Calculated properties

In2B2NAs3 [Amm2] by r²SCAN -> lattice parameter a 2.740 Å, cell parameter along the b axis 7.386 Å, unit-cell parameter c 14.31 Å, density ρ 5.619 g/cm3, avg. NN distance rNN 2.029 Å, distance from nitrogen to the closest atom in its first coordination shell 1.493 Å
α-TeVO4 by r²SCAN -> lattice parameter a 5.090 Å, cell parameter along the b axis 4.931 Å, unit-cell parameter c 12.66 Å, density ρ 5.275 g/cm3, avg. NN distance rNN 1.843 Å, angle β between the conventional lattice vectors a and c 106.0 degrees; vs experiment: a = 5.099, b = 4.934, c = 12.672 Å (crystal structure determination, on the paper's own axes)